zincblende BeS / PET-MAD-S 1.6 (machine-learned potential) (remark: without LO-TO splitting) / highest zone-center phonon: 569 cm⁻¹
Cu2GeHgSSe3 (Cm) / OFR2 / volume: 22.0 Å³ per atom
Co2NbSi2 (I4/mmm) / HSE06 (remark: without LO-TO splitting) / highest zone-center phonon: 561 cm⁻¹
Pt4SSe3 (I-42m) / HSE06 / calculated band gap: 1.21 eV
MoPt2 (Immm), +0.8% biaxial strain in the (100) plane / PBEsol / volume: 15.0 Å³ per atom; vs lab value: unstrained MoPt2 (Immm): volume 15.06 Å³/atom (diffraction)
Cu2Ga2O5 (R3m) / HSE06 / density of states within about 0.2 eV of the Fermi level: 0.153 states/eV per atom / spin polarisation near the Fermi level: -100 % / largest spin moment on one atom: 0.666 μB
ThCr2Si2-type As2Rh2Sr / OFR2 / volume: 19.5 Å³ per atom
Cd5Mn3Se4Te4 (R3m), on the lattice of Cd5Zn3Se4Te4 / HSE06 / largest spin moment on one atom: 4.590 μB
Ag2Ga2S3Te (C2), -0.75% biaxial strain in the (010) plane / PET-OMat-S (machine-learned potential) / lowest optical phonon at the zone centre (negative if imaginary): 26.61 cm⁻¹
BaP2Rh2 (I4/mmm) / r2SCAN+D3(BJ)+SOC / formation energy: -1.10 eV per atom
AlTa3 (Cmcm) / PBEsol / calculated band gap: 0.00 eV; vs lab value: AlTa3 (phase not stated): band gap 0 eV (metallic, no gap)
CN2Ta3V3 (P3m1) / r2SCAN+SOC / formation energy: -0.83 eV per atom